First-principles data

We ran DFT-PBEsol on chalcostibite copper antimony disulfide [Pnma] (uniaxial [001] strain of -1%) (remark: without LO-TO splitting) and found that its highest zone-center phonon is 344 cm⁻¹. Experiment gives CuSbS2 (chalcostibite, Pnma) a highest zone-centre phonon of 335 cm⁻¹ (film, Raman). We ran DFT-HSE06 on orthorhombic Ag2AlSr2 [Immm] (remark: without LO-TO splitting) and found that its highest zone-center phonon is 215 cm⁻¹.